Calculated properties

At the GGA-PBEsol level, the Mg-Zr-Al compound MgZr2Al (I4/mmm, no. 139) shows a bulk resistivity at room temperature of 30.2 μΩ·cm.
According to GGA-PBEsol, Hf3CN2 (I4/mmm, no. 139) has a bulk resistivity at room temperature of 11.5 μΩ·cm.
According to GGA-PBEsol, Hf2CB (I41/amd, no. 141) (keeping the Hf2CN lattice) has a bulk resistivity at room temperature of 6.0 μΩ·cm.
At the r²SCAN level, the lanthanum hafnium nickel germanide LaHfNi2Ge2 (P-3m1, no. 164) shows a bulk resistivity at room temperature of 47.9 μΩ·cm.
At the GGA-PBEsol level, rock-salt ZrN (Fm-3m, no. 225) (under uniaxial strain of +2.4% in the [001] direction, other dimensions fixed) shows a bulk resistivity at room temperature of 12.7 μΩ·cm. In the lab, unstrained ZrN (NaCl type, Fm-3m) shows a resistivity of 13.6 μΩ cm (298 K).
At the GGA-PBEsol level, the Mg-Ti-Ru compound MgTiRu2 (P4/mmm, no. 123) (keeping the MgVRu2 lattice) shows a bulk resistivity at room temperature of 15.3 μΩ·cm.
According to GGA-PBEsol, the cadmium zirconium nitride CdZr2N (R3m, no. 160) has a bulk resistivity at room temperature of 30.1 μΩ·cm.
At the r²SCAN level, ordered Mg0.5Cd0.5Sc (Fm-3m, no. 225) shows a bulk resistivity at room temperature of 34.9 μΩ·cm.
At the GGA-PBEsol level, TiRhCu2Al8 (P422) shows a bulk resistivity at room temperature of 81.1 μΩ·cm.
At the GGA-PBEsol level, Hf2InC MAX phase (P63/mmc, no. 194) (at 16 GPa) shows a bulk resistivity at room temperature of 10.5 μΩ·cm. In the lab, Hf2InC (P63/mmc) at ambient pressure shows a resistivity of 20 μΩ cm (polycrystal, 295 K).
According to r²SCAN, TaNb3C2N2 (P-6m2) has a bulk resistivity at room temperature of 41.5 μΩ·cm.
At the GGA-PBEsol level, the Pt-Au compound Pt3Au5 (R-3m, no. 166) shows a bulk resistivity at room temperature of 4.3 μΩ·cm.
At the r²SCAN level, the lutetium aluminum silicide Lu2AlSi2 (Immm, no. 71) (keeping the Hf2AlSi2 lattice) shows a bulk resistivity at room temperature of 14.0 μΩ·cm.
At the GGA-PBEsol level, TaTiGe (Fmmm) shows a bulk resistivity at room temperature of 32.9 μΩ·cm.
According to r²SCAN, the Hf-Rh-Pt-In compound HfRhPtIn (I-4m2, no. 119) has a bulk resistivity at room temperature of 30.0 μΩ·cm.
At the r²SCAN level, the hafnium nickel boride HfNi2B2 (I4/mmm, no. 139) shows a bulk resistivity at room temperature of 13.2 μΩ·cm.